Computed values

| crystal | space group | system | functional | remark | result | experiment |
|---|---|---|---|---|---|---|
| RbS<sub>2</sub>Y | R-3m | +2% equibiaxial strain in (11-20), other strain components zero | GGA-PBEsol | - | calculated smallest direct gap 2.910 eV | - |
| pyrite-type SnO2 | Pa-3 | -1% biaxial strain in the (111) plane | GGA-PBEsol | - | calculated smallest direct gap 0.479 eV | SnO2 (P42/mnm): band gap = 3.7 eV (n-type) |
| As<sub>2</sub>Ge<sub>2</sub>Te<sub>5</sub> | P-3m1 | at 1.5 GPa | LDA | doubtful: the gap is so narrow that the bands may be crossed or inverted | calculated smallest direct gap 0.061 eV | - |
| 1T-HfS<sub>2</sub> | P-3m1 | under biaxial strain of +1.5% in the (0001) plane | GW (G0W0 from PBE) | - | calculated smallest direct gap 2.928 eV | - |
| W3Se5S | - | sheet, +2% biaxial strain in its plane | HSE06@PBE | - | calculated smallest direct gap 1.984 eV | - |
| rutile FeF2 | P42/mnm | +2% uniaxial strain along [100] | WC | - | calculated smallest direct gap 0.277 eV | - |
| Cd2TeSe | P-4m2 | - | revPBE | - | calculated smallest direct gap 0.546 eV | - |
| O<sub>7</sub>Sb<sub>2</sub>Si | P6<sub>3</sub>/m | - | HSE06@PBE | - | calculated smallest direct gap 3.465 eV | - |
| HfS<sub>8</sub>TiZr<sub>2</sub> | C2/m | - | HSE | - | calculated smallest direct gap 0.866 eV | - |
| Ga5AlAs6 | Pm | on the lattice of Ga5AlP6 | LDA | - | calculated smallest direct gap 1.136 eV | - |
| GaInO<sub>6</sub>Zn<sub>3</sub> | R3m | - | GGA-PBEsol | - | calculated smallest direct gap 1.001 eV | - |
| rutile CoF<sub>2</sub> | - | - | r2SCANh | - | calculated smallest direct gap 3.729 eV; largest spin moment on one atom 2.774 μB | ordered moment = 2.57 μB (rutile, powder, for Co, neutron diffraction) |